crystal  space group  case  method  V/N [Å³/atom]  experimental value
monoclinic ordered In0.5Ga1.5O3  Cm  +2.4% uniaxial strain along [001]  PBE  12.0  -
TaNbCN  Cm  -  PBEsol  10.9  -
monoclinic ordered CuIn0.5Al0.5O2  P2/m  +0.75% uniaxial strain along [010]  SevenNet-0+D3(BJ) (machine-learned potential)  12.0  -
monoclinic ordered Sn0.5Ge1.5SiN4  Pm  -0.8% biaxial strain in the (001) plane  CHGNet 0.3.0 (machine-learned potential)  12.7  -
rock-salt SnAs  Fm-3m  -  r2SCAN  23.8  -
monoclinic PdNi3SiGe3  Pm  -  PET-OMat-S (machine-learned potential)  14.0  -
orthorhombic ordered GeS0.5Se0.5  Pmn2_1  -1.6% biaxial strain in the (010) plane  rev-vdW-DF2  21.7  -
cubic titanium dioxide  Fd-3m  -  PBE  24.8  TiO2 (P42/mnm): volume = 10.39 Å³/atom (diffraction)
1T-platinum diselenide  P-3m1  -  vdW-DF-cx  20.0  volume = 20.18 Å³/atom (diffraction)
rhombohedral PbSnS2  R-3m  +1% biaxial strain in the (11-20) plane  PET-OMat-S (machine-learned potential)  26.3  -
Na2CuCl3  P-3m1  at 6 GPa  WC  17.5  -
tetragonal silicon carbide  I-4m2  +1% biaxial strain in the (001) plane  GFN1-xTB (tight binding)  11.6  unstrained SiC (R3m): volume = 10.33 Å³/atom (diffraction)
trigonal Nb2N3  P-3m1  -  PET-OMat-S (machine-learned potential)  10.7  -
rhombohedral ordered Si0.5Ge0.3Sn0.2  R3m  at 0.5 GPa  GFN1-xTB (tight binding)  24.2  -
B3N2P  Imm2  -  PET-MAD-S 1.6 (machine-learned potential)  7.7  -
cubic AgBaLaTeO6  F-43m  -  PBE  15.0  -
orthorhombic ordered CoSn0.5Si0.5  Imm2  -2% biaxial strain in the (100) plane  PBE  14.5  -
tetragonal ordered CdS0.8Se0.2  I-4m2  -  LDA  24.7  -
tetragonal ordered AlAs0.5Sb0.5  P4/mmm  -  r2SCAN  21.0  -
rhombohedral ordered Ga0.5Al0.5N  R-3m  +1% biaxial strain in the (0001) plane  revPBE+D3  9.1  -
Zr2Ge2TeO  P4mm  at 7.5 GPa  PBE  17.7  -
monoclinic PtRu3GeSi3  Pm  -  PBE  14.5  -
trigonal InBNAs  P3m1  -  MACE-MPA-0 (machine-learned potential)  15.6  -
rhombohedral BiMn2ScO6  R3  -  MACE-MPA-0 (machine-learned potential)  12.3  -
orthorhombic Nb3MoCN3  Pmm2  -  PBE  10.8  -
monoclinic ordered Hf0.5Zr0.5O2  P2_1  -  RPBE  12.2  -
B20 nickel monosilicide  P2_13  -  PET-OMat-S (machine-learned potential)  11.4  NiSi (Pnma): volume = 12.09 Å³/atom (diffraction)
hexagonal cesium magnesium bromide  P6_3/mmc  -  LAK  32.9  -
trigonal lithium thiogallate  P-3m1  -  PBE  16.8  LiGaS2 (Pna21): volume = 20.01 Å³/atom (diffraction)
cubic ordered Ba0.5Sr0.5Hf0.5Ti0.5O3  F-43m  at 15 GPa  CHGNet 0.3.0 (machine-learned potential)  12.6  -
tetragonal HfNbZr2O8  I-42m  -  PBE  11.4  -
cubic ordered Cs0.5Rb0.5W2S6  F-43m  -  PET-OMAD-S (machine-learned potential)  26.7  -